Calculated properties

compound & space group & system & experiment & functional & computed VBM–CBM gap [eV] \\
\hline
HfB2 & P6/mmm & on the lattice of NbB2 & unstrained HfB2 (P6/mmm): band gap 0 eV (a metal, no gap) & GGA-PBEsol & 0.0 \\
Nb2O5 & P2/m & - & band gap 3.1 eV (monoclinic, powder, diffuse reflectance spectroscopy) & HSE06@PBE & 3.6 \\
In5P2As3 & R3m & - & In5P2As3 (alloy, F-43m): band gap 0.79 eV (film, 77 K, photoluminescence) & HSEsol & 0.7 \\
CaIn2 & P63/mmc & +2.4% (0001) biaxial strain & - & DFT-LDA & 0.0 \\
NiAs-type TiS & - & [11-20] axis strained uniaxially by -1.5% & - & vdW-DF-C09 & 0.0 \\
Pb4S2SeTe & Pm & +1.5% (100) biaxial strain & - & PBE0@PBE & 1.0 \\
TaNbO5 & P2/m & [010] axis strained uniaxially by -2.25% & - & HSE06@PBE & 4.7 \\
NaC & I41/acd & +1.5% (001) biaxial strain & - & HSE06@PBE & 4.7 \\